Task: estimate the DFT-LDA result for BeAl2O4 (space group Pnma).
Answer: isotropic shear modulus 162 GPa, isotropic Young's modulus 395 GPa, isotropic Poisson's ratio 0.223, elastic constant C11 442 GPa, elastic constant C12 128 GPa and elastic constant C13 116 GPa
In the lab, it shows a shear modulus of 158.58 GPa (olivine, 298 K, Hill average from single-crystal constants, ultrasonic pulse), a Young's modulus of 451 GPa (alexandrite) and a Poisson's ratio of 0.3.

Q: What does vdW-DF2 give for wurtzite CdS?
A: The isotropic shear modulus is 15.1 GPa, the isotropic Young's modulus is 40.8 GPa, the isotropic Poisson's ratio is 0.353, the elastic constant C11 is 67.4 GPa, the elastic constant C12 is 38.3 GPa and the elastic constant C13 is 31.7 GPa.
Measurements on CdS (P63mc) find a shear modulus of 15 GPa (hexagonal, polycrystal, 293 K), a Young's modulus of 45 GPa, a Poisson's ratio of 0.38 (hexagonal, polycrystal, 293 K), a C11 of 86.5 GPa, a C12 of 58.1 GPa (wurtzite, 300 K) and a C13 of 45.67 GPa (wurtzite, single crystal, 300 K, adiabatic).

Q: What does revPBE give for ferroelectric NaNO2?
A: The isotropic shear modulus is 9.78 GPa, the isotropic Young's modulus is 25.0 GPa, the isotropic Poisson's ratio is 0.277, the elastic constant C11 is 22.5 GPa, the elastic constant C12 is 9.1 GPa and the elastic constant C13 is 11.0 GPa.

Q: What does r²SCANh give for η-Ti4Ni2O?
A: The isotropic shear modulus is 111 GPa, the isotropic Young's modulus is 276 GPa, the isotropic Poisson's ratio is 0.241, the elastic constant C11 is 318 GPa, the elastic constant C12 is 108 GPa and the elastic constant C13 is 108 GPa.
Measurements on Ti4Ni2O (phase not stated) find a Young's modulus of 261.9 GPa (reaction phase in brazed joint, nanoindentation).

Q: What does BLYP give for skutterudite RhAs3?
A: The isotropic shear modulus is 65.7 GPa, the isotropic Young's modulus is 160 GPa, the isotropic Poisson's ratio is 0.220, the elastic constant C11 is 188 GPa, the elastic constant C12 is 48.8 GPa and the elastic constant C13 is 48.8 GPa.

Task: estimate the hybrid DFT (HSE06) result for TbB4 (space group #127).
Answer: isotropic shear modulus 155 GPa, isotropic Young's modulus 365 GPa, isotropic Poisson's ratio 0.176, elastic constant C11 474 GPa, elastic constant C12 76.9 GPa and elastic constant C13 32.3 GPa

Q: What does optB86b-vdW give for half-Heusler HfNiSn?
A: The isotropic shear modulus is 80.7 GPa, the isotropic Young's modulus is 202 GPa, the isotropic Poisson's ratio is 0.252, the elastic constant C11 is 254 GPa, the elastic constant C12 is 76.4 GPa and the elastic constant C13 is 76.4 GPa.
Experiment gives it a shear modulus of 65.9 GPa (half-Heusler, isotropic polycrystal, printed as c44, RUS), a Young's modulus of 161.1 GPa (half-Heusler, polycrystal, hot-pressed, RUS) and a Poisson's ratio of 0.223 (half-Heusler, polycrystal, RUS).

Task: estimate the HSE06+D3 result for AlB2-type CrB2 (space group #191).
Answer: isotropic shear modulus 230 GPa, isotropic Young's modulus 533 GPa, isotropic Poisson's ratio 0.159, elastic constant C11 686 GPa, elastic constant C12 115 GPa and elastic constant C13 93.6 GPa
Experimentally, it has a shear modulus of 175 GPa (single crystal, 300 K, rectangular parallelepiped resonance), a Young's modulus of 540 GPa, a Poisson's ratio of 0.207 (300 K, Hill average of measured elastic constants), a C11 of 583.7 GPa (single crystal, 300 K, rectangular parallelepiped resonance), a C12 of 117.3 GPa (single crystal, 300 K, rectangular parallelepiped resonance) and a C13 of 119.7 GPa (single crystal, 300 K, rectangular parallelepiped resonance).

Task: estimate the r²SCAN+rVV10 result for MnAl2O4 spinel (space group #227).
Answer: isotropic shear modulus 82.0 GPa, isotropic Young's modulus 217 GPa, isotropic Poisson's ratio 0.322, elastic constant C11 280 GPa, elastic constant C12 165 GPa and elastic constant C13 165 GPa
As measured, MnAl2O4 (Fd-3m) has a shear modulus of 88.7 GPa (single crystal, Brillouin scattering), a C11 of 271.3 GPa (single crystal, Brillouin scattering) and a C12 of 164.8 GPa (single crystal, Brillouin scattering).

Task: estimate the vdW-DF3-opt2 result for beta-CoAl.
Answer: isotropic shear modulus 122 GPa, isotropic Young's modulus 301 GPa, isotropic Poisson's ratio 0.233, elastic constant C11 314 GPa, elastic constant C12 125 GPa and elastic constant C13 125 GPa
In experiments on CoAl (Pm-3m), the Young's modulus is 294 GPa (B2).

Q: What does RPBE give for cyanospinel K2Zn(CN)4?
A: The isotropic shear modulus is 4.67 GPa, the isotropic Young's modulus is 12.6 GPa, the isotropic Poisson's ratio is 0.350, the elastic constant C11 is 21.3 GPa, the elastic constant C12 is 10.4 GPa and the elastic constant C13 is 10.4 GPa.

Task: estimate the rVV10 result for Tl (space group #194).
Answer: isotropic shear modulus 6.18 GPa, isotropic Young's modulus 17.4 GPa, isotropic Poisson's ratio 0.406, elastic constant C11 36.1 GPa, elastic constant C12 28.6 GPa and elastic constant C13 24.4 GPa
Measurements on it find a shear modulus of 2.8 GPa (hexagonal), a Young's modulus of 7.9 GPa (293 K, low reliability), a Poisson's ratio of 0.454 (hcp), a C11 of 41.9 GPa (α-Tl, hcp), a C12 of 36.6 GPa (α-Tl, hcp) and a C13 of 29.9 GPa (hexagonal, single crystal, 298 K).